Simulation summary

1. Mg2Zn3Cd3O8 (Pm): RPBE effective mass of electrons 0.17 m_e
2. wurtzite CdSe: PBEsol V/N 28 Å³ per atom [experiment: volume = 28.05 Å³/atom (diffraction)]